Simulation summary

| Formula | Space group | Theory | Volume [A^3/atom] | experiment |
|---|---|---|---|---|
| RuLu2O5 | C2/m | r2SCAN | 12.5 | - |
| ZnTi3N | Cmcm | r2SCAN | 13.5 | - |
| Co5Ge | C2/m | r2SCAN | 11.3 | - |
| Sn2Au7C | P-1 | r2SCAN | 19.2 | - |
| BeMn4 | Pm-3m | r2SCAN | 14.6 | - |
| orthorhombic antiperovskite Ba3SiO | - | r2SCAN | 30.9 | - |
| Sn4CoMn | P4/mcc | r2SCAN | 19.9 | - |
| SnIn10S14 | Pm | r2SCAN+rVV10 | 23.3 | - |
| Li2MgAs2 | P4/mbm | r2SCAN+rVV10 | 18.8 | - |
| Be6SiP2S | P-4m2 | r2SCAN+rVV10 | 13.1 | - |
| ZnPt2Ni | P4/mmm | r2SCAN | 13.6 | - |
| ZnBeRuLa | Pmma | r2SCAN+rVV10 | 18.1 | - |
| CrGaGeS5 | P3m1 | r2SCAN+rVV10 | 18.6 | - |
| HfO2 | Pa-3 | r2SCAN | 11.4 | HfO2 (P21/c): volume = 11.53 Å³/atom (diffraction) |
| BiGeS4 | C2/m | r2SCAN+rVV10 | 23.3 | - |
| Hg2Ag2GeO5 | P-4 | r2SCAN+rVV10 | 15.1 | - |
| Ir5SrGe3 | Pnma | r2SCAN | 16.5 | - |
| PtSO4 | Im-3m | r2SCAN | 20.4 | - |
| Cr3N2 | I4/mmm | r2SCAN+rVV10 | 9.9 | - |
| PtZnAg2S4 | P2/c | r2SCAN+rVV10 | 19.5 | - |
| Mn3Na3Si2O10 | Pm | r2SCAN+U | 12.9 | - |
| TiCaAs2 | P4/nmm | r2SCAN | 24.8 | - |
| SnFr4Te4 | P-43m | r2SCAN+rVV10 | 51.0 | - |
| SnOHBr | P-421c | r2SCAN+rVV10 | 19.2 | - |
| CoBaTe3 | P63/mmc | r2SCAN | 30.3 | - |
| MnScTiO5 | P4mm | r2SCAN+U | 13.2 | - |
| Zn3O2 | P3m1 | r2SCAN | 12.8 | - |
| SnBe2Ag2S5 | Cc | r2SCAN+rVV10 | 19.4 | - |
| K3SbTe3Se | R3m | r2SCAN+rVV10 | 36.3 | - |
| Ga2Ge3Bi5 | P1 | r2SCAN+rVV10 | 28.9 | - |
| Bi2YSbTe6 | P21/m | r2SCAN+rVV10 | 34.7 | - |
| Al2MgSe4 | P-42m | r2SCAN+rVV10 | 24.9 | - |